Computed values

CsKTe (F-43m), on the lattice of CsKSe / HSE06@PBE / calculated band gap: 3.0 eV
PbSrHf2O6 (P4/mmm) / HSE06@PBE / calculated band gap: 4.5 eV
BaSrCaMgSi$_2$O$_8$ (#156) / HSE06@PBE / calculated band gap: 6.5 eV
MgH2 (Pnma) / PBE0@PBE / calculated band gap: 3.5 eV
SnGe$_3$Se$_3$Te (#6), uniaxial strain ∥ [010]: +0.75% / rev-vdW-DF2 / calculated band gap: 0.5 eV
ZrSnHf2Si2O12 (C2) / HSE06@PBE / calculated band gap: 5.7 eV
InGaAlSb$_3$ (#44), uniaxial strain ∥ [001]: -0.5% / GGA-PBE / calculated band gap: 0.3 eV
NiCuAl$_4$ (#123), lattice fixed to that of PtCuAl$_4$ / WC / calculated band gap: 0.0 eV
SnCdSe$_2$ (#160) / GGA-PBEsol / calculated band gap: 0.6 eV
Pb$_3$SeO$_6$ (#11), lattice fixed to that of Pb$_3$SO$_6$ / PBE0@PBE / calculated band gap: 3.9 eV
rock-salt NaBr (Fm-3m) / GW (G₀W₀@PBE) / calculated band gap: 6.7 eV [experiment: band gap = 7.1 eV]
NaTcO$_4$ (#88), under an applied pressure of 3 GPa / GGA-PBEsol / calculated band gap: 2.7 eV